Simulation summary

Fr2NiFeO4 (space group P21/m) / r2SCAN+U / net spin moment: 0.00 μB/atom
F$_8$SeTi (space group P2$_1$/c) / r²SCAN / volume: 15.1 Å3/atom
olivine-type cobalt(III) phosphate / r2SCAN+U / net spin moment: 0.00 μB/atom
BBaO$_4$Y (space group P3$_1$21) / r²SCAN / net spin moment: 0.00 μB/atom
FRhSe$_3$Sr$_2$ (space group Pc) / r²SCAN / crystal density: 5.36 g/cm3 / energy above the lowest-energy combination of other phases: 84 meV/atom / cohesive energy E$_c$: 4.52 eV per atom / density of states at the Fermi level: 0.06 per eV per atom
AgPb3Se3Br (space group Pm-3m) / r2SCAN+rVV10 / heat of formation: -0.46 eV per atom
TaW4C5 (space group Amm2) / r²SCAN / heat of formation: -0.18 eV per atom
FeIrO$_3$ (space group P6$_3$/mmc), element: Fe / PBEsol+U+V / average Hubbard interaction ⟨U⟩ by the linear-response (LR) method: 6.42 eV / metal–ligand Hubbard ⟨V⟩ (LR): 1.20 eV / d-orbital contribution to the valence band maximum from PBEsol+U+V: 53 %
AlN$_4$TaTi (space group I2$_1$2$_1$2$_1$) / r²SCAN / computed direct band gap: 0.57 eV
MnNTi$_3$Zn$_2$ (space group Fd$\bar{3}$m) / PBEsol / crystal density: 6.37 g/cm3 / energy above the lowest-energy combination of other phases: 110 meV/atom / density of states at the Fermi level: 0.70 per eV per atom
CrH$_3$ (chromium(III) hydride) (space group R$\bar{3}$c) / HSE06 / computed direct band gap: 2.87 eV
Bi$_2$CuO$_6$Y (space group P2/m), without spin polarization / r2SCAN+rVV10 / volume: 13.7 Å3/atom
HfLa$_3$LiO$_9$Ti (space group P2$_1$/c) / r²SCAN / K$_0$: 126 GPa
Hf$_3$MgMo (space group P4/nmm) / r²SCAN / net spin moment: 0.05 μB/atom
MgZrN2 (space group R-3m) / r²SCAN / shear modulus G: 134 GPa / modulus of elasticity in tension: 325 GPa
GaIr$_2$Mn$_7$Os$_2$ (space group I$\bar{4}$m2) / SCAN / heat of formation: -0.27 eV per atom
Pt3Zn5Sn2 (space group P63mc) / r²SCAN / heat of formation: -0.38 eV per atom
CuGe$_3$Pt$_3$Sn (space group Pm) / r2SCAN+rVV10 / net spin moment: 0.00 μB/atom
ScZr3N5 (space group Pbam) / r²SCAN / crystal density: 5.90 g/cm3 / cohesive energy E$_c$: 6.84 eV per atom / density of states at the Fermi level: 0.014 per eV per atom
(AsF3)(BF3) (space group P-1) / r2SCAN+rVV10 / crystal density: 2.88 g/cm3 / energy above the lowest-energy combination of other phases: 16 meV/atom / cohesive energy E$_c$: 4.47 eV per atom
La2Be2GeSi (space group Imm2), (110) surface / r²SCAN / surface energy γ: 1.19 J m⁻²
YPO$_4$ (yttrium(III) phosphate) (space group Cmcm) / DD-r2SCANH with spin-orbit coupling / computed energy gap: 8.52 eV; vs experiment: YPO4 (I41/amd): optical gap = 8.55 eV (powder, 7 K, exciton peak in VUV luminescence excitation spectrum)
AuSe3 (space group P2/c), no spin / optB86b-vdW / heat of formation: -0.02 eV per atom
Th5CdAlAs3 (space group Amm2) / r²SCAN / shear modulus G: 40 GPa / modulus of elasticity in tension: 105 GPa